DFT results

Compound & Space group & Theory & Reuss-averaged bulk modulus at 300 K (PBEsol) [GPa] & experimental value \\
\hline
NaZr3TiN5 & C2/m & PBEsol, Reuss's bound at 300 K & 222.2 & - \\
filled skutterudite ThPt₄Ge₁₂ & - & PBEsol, Reuss's bound at 300 K & 120.2 & - \\
SrTl₃ & No. 221 & PBEsol, Reuss's bound at 300 K & 31 & - \\
U2NiGa6 & Fm-3m & PBEsol, Reuss's bound at 300 K & 106.5 & - \\
LuB₂C₂ & No. 127 & PBEsol, Reuss's bound at 300 K & 159.4 & - \\
Ti₂AlC MAX phase & No. 194 & PBEsol, Reuss's bound at 300 K & 140.3 & bulk modulus 139.6 GPa (300 K, resonant ultrasound spectroscopy) \\
Zr₅CuSb₃ & No. 193 & PBEsol, Reuss's bound at 300 K & 124.1 & - \\
ordered Mg₀.₄Hg₀.₄Zn₀.₂Pd & No. 123 & PBEsol, Reuss's bound at 300 K & 121.1 & - \\
Ba7Sr & Cmmm & PBEsol, Reuss's bound at 300 K & 9.1 & - \\
rock-salt lithium fluoride & - & PBEsol, Reuss's bound at 300 K & 61 & bulk modulus 67 GPa (rocksalt, adiabatic) \\
Li₄HgP₂ & No. 160 & PBEsol, Reuss's bound at 300 K & 45.2 & - \\
Mg₅Ni₂Ge & No. 140 & PBEsol, Reuss's bound at 300 K & 58.1 & - \\
NaBaOs₄P₄ & No. 65 & PBEsol, Reuss's bound at 300 K & 63 & - \\
Mg4CuTl5 & P4/m & PBEsol, Reuss's bound at 300 K & 36.1 & - \\
DyTl₃ & No. 221 & PBEsol, Reuss's bound at 300 K & 53 & - \\
YSc & No. 227 & PBEsol, Reuss's bound at 300 K & 44 & - \\
YAlSi & No. 63 & PBEsol, Reuss's bound at 300 K & 90 & - \\
Lu₂NiBeB₈ & No. 38 & PBEsol, Reuss's bound at 300 K & 192.6 & - \\
Ti3Tc2Si3C & P63/mcm & PBEsol, Reuss's bound at 300 K & 206.8 & - \\
PrMgPdZn₃ & No. 38 & PBEsol, Reuss's bound at 300 K & 78.5 & - \\
magnesium thioaluminate & No. 121 & PBEsol, Reuss's bound at 300 K & 41 & - \\
Mg2Ir5ZnB2 & P4/mbm & PBEsol, Reuss's bound at 300 K & 219 & - \\
Zr₃Nb₂Sn₃B & No. 193 & PBEsol, Reuss's bound at 300 K & 141.3 & - \\
AcPt & No. 62 & PBEsol, Reuss's bound at 300 K & 82 & - \\
LaYAu & No. 62 & PBEsol, Reuss's bound at 300 K & 57.7 & - \\
LuMgCo₂B₈ & No. 38 & PBEsol, Reuss's bound at 300 K & 207.9 & - \\
YZrSb & No. 139 & PBEsol, Reuss's bound at 300 K & 84.7 & - \\
NiSi₂P₃ & No. 44 & PBEsol, Reuss's bound at 300 K & 111.5 & - \\
TbHg & No. 221 & PBEsol, Reuss's bound at 300 K & 70.3 & - \\
Mo4Ni3Al5B4 & Pmmm & PBEsol, Reuss's bound at 300 K & 201 & - \\
CaPtSi₃ & No. 107 & PBEsol, Reuss's bound at 300 K & 106.4 & - \\
NdAlSi & I41md & PBEsol, Reuss's bound at 300 K & 86 & - \\